DFT results

1. rhombohedral In2N5Sc3 (space group R-3m): PET-OMAD-S+D3(BJ) (machine-learned potential) isotropic shear modulus μ (Hill approximation) 130.2 GPa, Young's modulus E in the Hill approximation 320.5 GPa, elastic stiffness constant C11 390.6 GPa, elastic stiffness constant C12 111.8 GPa, elastic stiffness constant C13 102.1 GPa, elastic stiffness constant C33 375.7 GPa
2. Zr3SiC4 (space group P-43m): DFT (PBE) E_f -0.10 eV/atom
3. monoclinic Si4TaV (space group C2/m): AM05 (remark: doubtful: it includes the strain energy of another functional's geometry) E_f -0.55 eV/atom
4. shandite-type Co3S2Sn2, NM calculation: DFT (r2SCAN) electronic density of states near the Fermi level (within about 0.4 eV) 0.527 states/eV per atom
5. monoclinic GeNi3PdSi3 (space group Pm): DFT (PBEsol) length of lattice vector a 5.300 angstrom, b lattice parameter 3.371 angstrom, c-axis lattice parameter 5.756 angstrom, theoretical density 7.095 g/cm^3, average nearest-neighbor distance 2.317 angstrom, conventional unit-cell parameter β 90.30 °
6. MgCu4S5 (space group R3m): MACE-MPA-0 (machine-learned potential) E_f -0.39 eV/atom
7. orthorhombic AlO6Pb2Ta (space group Pmm2): DFT (PBEsol) frequency of the lowest Γ-point optical mode (negative values denote imaginary frequencies) 14.04 1/cm
8. Mn2PtNi5 (space group P4/mmm): PET-OMat-S (machine-learned potential) bulk elastic modulus 167 GPa
9. rhombohedral Al2As3Ga3N2 (space group R3m): MACE-MPA-0 (machine-learned potential) atomic volume 18.2 A^3/atom
10. cubic Ag4OS (space group P-43m): PBEsol+D3(BJ) theoretical band gap 0.90 eV
11. CuAu-ordered GaInSb2: DFT (LDA) E_f -0.10 eV/atom
12. hexagonal thorium monosilicide (space group P63/mmc), +1.5% strain applied along the [0001] axis: PET-OMat-S (machine-learned potential) frequency of the lowest Γ-point optical mode (negative values denote imaginary frequencies) 65.81 1/cm
13. monoclinic InN3ScY (space group Cm), strained +4.5% in shear between [001] and [010]: DFT (PBEsol) conduction-band effective mass 0.36 mₑ
14. cubic lithium aluminum hydride (space group P-43m), (110) biaxial strain, ε = -0.75%: DFT (PBE) energy difference ΔE with respect to the unstrained lattice 0.154 meV atom⁻¹, mean in-plane normal stress in the tension-positive convention -0.298 GPa
15. NbWMo2Se8 (space group P3m1), -1% biaxial strain in the (0001) plane: rev-vdW-DF2 electronic density of states near the Fermi level (within about 0.4 eV) 0.228 states/eV per atom
16. Pb2FeNbO6 (space group Amm2): PET-OMat-S (machine-learned potential) frequency of the lowest Γ-point optical mode (negative values denote imaginary frequencies) 43.67 1/cm
17. tetragonal titanium dioxide (space group P42/nmc): AM05 conduction-band effective mass 0.71 mₑ; vs lab value: TiO2 (anatase, I41/amd): electron mass 1 m_e (smallest effective mass, slightly oxygen-deficient)
18. TiCo2Al (space group P4/mmm): DFT (PBEsol) frequency of the lowest Γ-point optical mode (negative values denote imaginary frequencies) 195.4 1/cm
19. tetragonal GeSb2Se4 (space group I-4m2): DFT (PBE) atomic volume 26.6 A^3/atom
20. beta-mercury sulfide: DFT (LDA) polycrystalline longitudinal sound velocity 3.366 km s⁻¹, v_t (polycrystal) 1.430 km s⁻¹, Debye characteristic temperature from elastic data 165.0 K; vs lab value: HgS (cinnabar, P3121): longitudinal speed of sound 2.4 km/s, transverse speed of sound 1.27 km/s; HgS (phase not stated): Debye temperature 152 K (calorimetric, extrapolated to 0 K)
21. CsMgF3 (space group Pm-3m): PET-MAD-S 1.6 (machine-learned potential) atomic volume 14.7 A^3/atom
22. hexagonal AlGaO6Sc2 (space group P-6m2), at 8 GPa: PET-OMAD-S (machine-learned potential) atomic volume 10.3 A^3/atom
23. tetragonal Be3MgO4 (space group I-42m): hybrid DFT (HSE06) theoretical E_g^dir 7.715 eV
24. wolframite-type scandium niobate (space group P2/c): GW (G0W0@PBE) theoretical E_g^dir 5.246 eV; vs lab value: band gap 4.8 eV (monoclinic wolframite-type, powder, UV-vis diffuse reflectance)